Simulation summary

| compound | space group | case | functional | remark | result | measured |
|---|---|---|---|---|---|---|
| rhombohedral CdHg3S2Te2(11-20) surface | R3m | 4.4 Å thin film | DFT (PBEsol) | - | E_vac − E_VBM 5.3 eV | - |
| Zr4NbC5 | R-3m | - | PET-OMAD-S (machine-learned potential) | - | heat of formation -0.9 eV atom⁻¹ | - |
| orthorhombic BaMg2Au(001) surface | Cmcm | 8.4 Å thin film | r2SCAN meta-GGA | - | mean distance to the closest neighbouring atom 2.908 angstrom; slab thickness d between the centres of the outermost atoms 7.052 angstrom; minimum atomic pair distance r_min 2.753 angstrom | - |
| Sr3CaHf4O12 | Pm | - | r2SCAN meta-GGA | - | lattice constant a 5.718 angstrom; unit-cell edge length b 8.121 angstrom; lattice parameter c 5.782 angstrom | - |
| rhombohedral Nb3Mo3CuAl | R3 | - | DFT (PBEsol) | - | N(E) within ~0.4 eV of E_F 1.079 states/eV per atom | - |
| trigonal Bi2InSb3Te9 | P3m1 | - | r²SCAN+D3(BJ) | - | lattice constant a 4.319 angstrom; lattice parameter c 30.91 angstrom | - |
| Cu2ZnGeS2Te2 | Fmm2 | neutral Zn-on-Te antisite, 32-atom cell, from the pure elements | r²SCAN+SOC | doubtful: it includes the strain energy of another functional's geometry | formation energy E_f 1.5 eV | - |
| WMoPt4 | P4/mmm | (110) surface, 5.8 Å film | r²SCAN+SOC | - | N(E) within ~0.2 eV of E_F 0.892 states/eV per atom | - |
| cubic MnCoPtGa(110) surface | F-43m | 8.4 Å thin film | DFT (PBEsol) | - | surface energy γ 1.9 J/m² | - |
| CdGa2GeO6 | C2/c | - | DFT (PBEsol) | - | cell volume per atom 13 Å^3/atom | - |
| monoclinic BiNbO4(010) surface | C2/c | 16.8 Å thin film | HISS+SOC | - | calculated direct band gap 3.977 eV | BiNbO4 (P-1): optical gap 3.36 eV (at an unstated temperature, by diffuse reflectance, on a polycrystal) |
| tetragonal La2Pd2O5(101) surface | P42/m | 8.5 Å thin film | HSE06 hybrid DFT | - | calculated energy band gap 2.1 eV | - |
| trigonal Ca3AuAl3Ge2 | P31m | neutral Ge on the Ca site, 27 atoms/cell | DFT (PBEsol) | - | N(E) within ~0.4 eV of E_F 0.226 states/eV per atom | - |
| monoclinic CaFeSbO5 | C2/c | neutral interstitial Xe atom, supercell size: 32 atoms, reference: pure elements | r²SCAN+rVV10 | doubtful: it includes the strain energy of another functional's geometry | formation energy E_f 4.9 eV | - |
| tetragonal Ca4Mg(001) surface | I4/m | 10.0 Å thin film | r²SCAN+rVV10 | - | surface energy γ 0.6 J/m² | - |
| tetragonal ScTaAu8 | P4/m | - | HSE06 hybrid DFT | - | transverse sound velocity v_t of the polycrystalline aggregate 1.670 km/s; Debye temperature Θ_D from the average sound velocity 216.0 K | - |
| BaIrNiSi2 | I-4m2 | Pt substituting for Ni, 1 in 5 | HSE06 hybrid DFT | - | N(E) within ~0.4 eV of E_F 0.392 states/eV per atom | - |
| Mg2RhAl3 | R-3m | Au substituting for Rh, 1 in 4 | HSE06 hybrid DFT | doubtful | substitutional energy 1.8 eV | - |
| Ti8C3N2 | C2/m | - | HSE06 hybrid DFT | doubtful: it includes the strain energy of another functional's geometry | heat of formation -1.2 eV atom⁻¹ | - |
| monoclinic Pb5SnSe5S | Pm | - | HSE06 hybrid DFT | - | heat of formation -0.6 eV atom⁻¹ | - |
| trigonal V2Mo3Cr4 | P-3m1 | - | DFT (PBEsol) | - | stiffness matrix element C33 369.1 GPa; stiffness matrix element C44 133.7 GPa; Poisson's ratio (Hill) 0.318; longitudinal sound velocity v_l (polycrystalline) 6.897 km/s; transverse sound velocity v_t of the polycrystalline aggregate 3.566 km/s; Debye temperature Θ_D from the average sound velocity 506.1 K | - |
| SrIr2CuGa4 | R-3m | - | HSE06 hybrid DFT | doubtful: it includes the strain energy of another functional's geometry | heat of formation -0.5 eV atom⁻¹ | - |
| monoclinic Al2B2N3As | Cm | - | HSE06 hybrid DFT | doubtful: it includes the strain energy of another functional's geometry | heat of formation -0.6 eV atom⁻¹ | - |
| Au2Cu3 | - | (001)-oriented film, with a thickness of about 15 Å | DFT-LDA | - | electron work function 5.1 eV | - |